- Ti₃WPd₂ (space group No. 65): PBEsol mean atomic volume 15.3 Å³/atom
- Ba₃Al₂MoO₉ (space group No. 164), at 4 GPa: B3LYP+SOC mean atomic volume 12.3 Å³/atom
- AlHf₄N₄ (space group No. 87), at 16 GPa: LDA mean atomic volume 11.1 Å³/atom
- In3Ga5P2As6 (space group R3m), +1.6% biaxial strain in the (0001) plane: r²SCAN mean atomic volume 24.8 Å³/atom
- ordered Ta₀.₅Nb₀.₅N (space group No. 157): HSE06 mean atomic volume 11.3 Å³/atom
- InGa5As5Sb (space group P3m1): r²SCAN mean atomic volume 24.7 Å³/atom
- Pb₅Si₃ (space group No. 38): r²SCAN mean atomic volume 32.4 Å³/atom
- ZnI₂ (space group No. 164): r2SCAN+D3(BJ) mean atomic volume 32.0 Å³/atom
- Ba₂AsCl (space group No. 123): rSCAN mean atomic volume 35.9 Å³/atom
- CaNiGeSi₂ (space group No. 107): MS2 mean atomic volume 16.5 Å³/atom
- Sr₂BiCl (space group No. 166): PET-OMat-S (machine-learned potential) mean atomic volume 36.6 Å³/atom
- cubic Na₃Sb, +0.5% uniaxial strain along [001]: HSE06 mean atomic volume 25.9 Å³/atom; vs lab value: unstrained Na3Sb (P63/mmc): volume 29.48 Å³/atom (diffraction)
- 1T-SnS₂: r2SCAN+D3(BJ) mean atomic volume 23.0 Å³/atom
- Sr₄SnTe₅ (space group No. 139), -0.75% uniaxial strain along [001]: PBEsol mean atomic volume 34.9 Å³/atom
- NbAl (space group No. 227): PBEsol mean atomic volume 16.4 Å³/atom
- MgGeZn₂O₄ (space group No. 25): r²SCAN mean atomic volume 13.3 Å³/atom
- SnCu (space group No. 191): TPSS mean atomic volume 19.1 Å³/atom; vs lab value: SnCu (P63/mmc): volume 19.33 Å³/atom (diffraction)
- YZn3Al4 (space group P4/mmm): PET-MAD-S 1.6 (machine-learned potential) mean atomic volume 17.8 Å³/atom
- zinc-blende MgTe, +2.4% uniaxial strain along [110]: r²SCAN mean atomic volume 34.0 Å³/atom; vs lab value: unstrained MgTe (P63mc): volume 33.00 Å³/atom (diffraction)
- Cs2RbNi3H9 (space group R-3m): r2SCAN+rVV10 mean atomic volume 12.7 Å³/atom
- WTiSiGe3 (space group Amm2): optB86b-vdW mean atomic volume 15.3 Å³/atom
- Pb2Zn3CdO6 (space group C2): HSE06 mean atomic volume 13.4 Å³/atom
- Cu4MnSe4 (space group I-42m), at 8 GPa: r²SCAN mean atomic volume 17.7 Å³/atom
- Sn₂Ge₃C (space group No. 8): PBEsol mean atomic volume 21.9 Å³/atom
- RhPCl2 (space group P3m1): MACE-MPA-0+D3(BJ) (machine-learned potential) mean atomic volume 20.0 Å³/atom
- BaSr2V2O8 (space group R3m): r²SCAN mean atomic volume 14.8 Å³/atom
- In₃AlAs₂Sb₂ (space group No. 156), -2% uniaxial strain along [0001]: r²SCAN mean atomic volume 30.0 Å³/atom
- rock-salt SrO (space group Fm-3m): PBEsol mean atomic volume 16.9 Å³/atom; vs lab value: volume 17.19 Å³/atom (298 K, diffraction)
- Ag₂LaInSi (space group No. 107): PET-OMat-S (machine-learned potential) mean atomic volume 22.4 Å³/atom
- Zr₂Mo₃Ir (space group No. 166): PET-MAD-S 1.6 (machine-learned potential) mean atomic volume 17.8 Å³/atom
- V₃Ru (space group No. 223): r²SCAN mean atomic volume 13.4 Å³/atom
- ZrV₂CuN (space group No. 123): PBEsol mean atomic volume 13.1 Å³/atom